Computed values

Cs2Au (space group R-3m, No. 166) by r2SCAN+rVV10 -> volume per atom 64.5 A^3/atom
La4Pd2ThTe8 (space group P2, No. 3) by r2SCAN+rVV10 -> volume per atom 31.2 A^3/atom
NaNbO3 (space group Pcca) by r²SCAN -> volume per atom 13.7 A^3/atom [measured: NaNbO3 (Pbcm): volume = 11.88 Å³/atom (diffraction)]
ScHf7TiN11 (space group Cm, No. 8) by PBEsol -> volume per atom 11.5 A^3/atom